First-principles data

formula  symmetry  system  method  remark  result  experiment
cubic PtCuCr6  Pm-3, #200  periodic 1/1 multilayer  DFT-PBEsol  -  formation enthalpy 0.1 eV/atom  -
cubic CdFe3  Pm-3n, #223  -  optPBE-vdW  -  electronic density of states near the Fermi level (within about 0.4 eV) 0.987 states/eV per atom; spin polarisation near the Fermi level -59.62 %; largest on-site spin moment 2.499 μB; magnetocrystalline anisotropy K per atom (K > 0 for an easy axis) 0.000 meV per atom; K_MCA (> 0 for an easy axis) 0.000 MJ/m³; orbital moment m_orb of the most strongly magnetic element 0.065 μB  -
orthorhombic InTi2Hf2  Pmmm, #47  periodic 1/1 multilayer  rSCAN  doubtful: it includes the strain energy of another functional's geometry  formation enthalpy -0.1 eV/atom  -
rhombohedral Ir3Cd3Nb2  R-3m, #166  periodic 2/2 multilayer  PET-OMat-S (machine-learned potential)  -  formation enthalpy -0.1 eV/atom  -
1T-TaSe2  P-3m1, #164  -  HSE06+D3(BJ)  -  electronic density of states near the Fermi level (within about 0.4 eV) 0.393 states/eV per atom  -
hexagonal AlMgB4  P6/mmm, #191  periodic 1/1 multilayer  DFT (r2SCAN)  -  average volume per atom 9 Å^3/atom  -
monoclinic LaBr2I  P2_1/m, #11  -  DFT-PBEsol  -  formation enthalpy -2.1 eV/atom  -
tetragonal V3Hf  P4/nmm, #129  -  DFT (LDA)  -  computed energy gap 0.0 eV  -
ThSi2-type YSi2  I4_1/amd, #141  -  PET-OMat-S (machine-learned potential)  -  average volume per atom 19 Å^3/atom  YSi2 (P6/mmm): volume 17.71 Å³/atom (diffraction)
HfMn2AsP  P4/mmm  1 + 1 superlattice  PET-OMat-S (machine-learned potential)  -  B_0 185 GPa  -
rhombohedral V2SiGeO4  R-3m, #166  periodic 1/1 multilayer  DFT (r2SCAN)  -  average volume per atom 11 Å^3/atom  -
orthorhombic CuSrO2  -  -  MACE-MPA-0 (machine-learned potential)  -  average volume per atom 15 Å^3/atom  -
Mn2Fe4SnSi  P4/mmm  1 + 1 superlattice  rMS-RPBEl  doubtful: the average over energy may be far from the value at the Fermi level itself, and can even change the other way  spin polarisation near the Fermi level 87.84 %  -
orthorhombic CoTeS  Pmn2_1, #31  -  DFT (r2SCAN)  -  average volume per atom 18 Å^3/atom  -
ZrNi2Si2  I4/mmm  -  DFT-PBEsol  -  average volume per atom 13 Å^3/atom  volume 13.61 Å³/atom (diffraction)
orthorhombic Au2SrBaP2  Pmm2, #25  periodic 2/2 multilayer  hybrid DFT (HSE06)  doubtful: it includes the strain energy of another functional's geometry  formation enthalpy -0.9 eV/atom  -
orthorhombic GaAuCuLaGe  Imm2, #44  periodic 1/1 multilayer  vdW-DF3-opt2  -  electronic density of states near the Fermi level (within about 0.4 eV) 0.368 states/eV per atom  -
trigonal SrBaAt4  P-3m1, #164  periodic 2/2 multilayer  r2SCAN+D3(BJ)  -  formation enthalpy -2.0 eV/atom  -
tetragonal Ni3W  P4/mmm, #123  -  DFT-PBEsol  -  formation enthalpy 0.0 eV/atom  -
rhombohedral HgBaO2  R-3m, #166  -  AM05  -  computed energy gap 2.4 eV  -
orthorhombic BiGaInCoLa  Pmmm, #47  periodic 1/1 multilayer  hybrid DFT (HSE06)  -  computed energy gap 0.0 eV  -
CdSiAsP  I212121  1 + 1 superlattice  mBJ  -  electron effective mass 0.33 m0  -
monoclinic PbSeS  P2/m, #10  periodic 1/1 multilayer  DFT (r2SCAN)  -  optical absorption threshold at 10 per micron 1.167 eV; reflectance R at λ = 589 nm 30.89 %; refractive index at 589 nm 3.333; imaginary part of the refractive index at 589 nm 0.718; refractive index at 193 nm 1.546; imaginary part of the refractive index at 193 nm 1.762  -
trigonal MoCs2Br6  P-3m1, #164  -  MS-PBEl  -  magnetization M 0.2 μB/atom  -
MnCo2  Fd-3m  -  OFR2  -  magnetization M 2.4 μB/atom  -
cubic GaAuHf  F-43m, #216  -  RPA@r2SCAN  -  formation enthalpy -0.5 eV/atom  -
LaYIr2As2  Pmm2  2 + 2 superlattice  PET-MAD-S 1.6 (machine-learned potential)  -  formation enthalpy -1.1 eV/atom  -
orthorhombic Co2IrMo  Amm2, #38  -  TASK  doubtful  electronic density of states near the Fermi level (within about 0.4 eV) 0.742 states/eV per atom; spin polarisation near the Fermi level -22.79 %; largest on-site spin moment 1.512 μB  -
Ti4Cu3Ni3  Cmmm  1 + 1 superlattice  hybrid DFT (HSE06)  -  magnetization M 0.1 μB/atom  -
monoclinic PtPdCoFe3  P2/m, #10  periodic 1/1 multilayer  PET-OMat-S (machine-learned potential)  -  formation enthalpy -0.1 eV/atom  -
monoclinic Co2WRu  P2/m, #10  periodic 4/4 multilayer  DFT-PBEsol  -  formation enthalpy 0.0 eV/atom  -
tetragonal RuSi2  P4/mmm, #123  -  DFT (LDA)  -  electronic density of states near the Fermi level (within about 0.4 eV) 0.294 states/eV per atom  -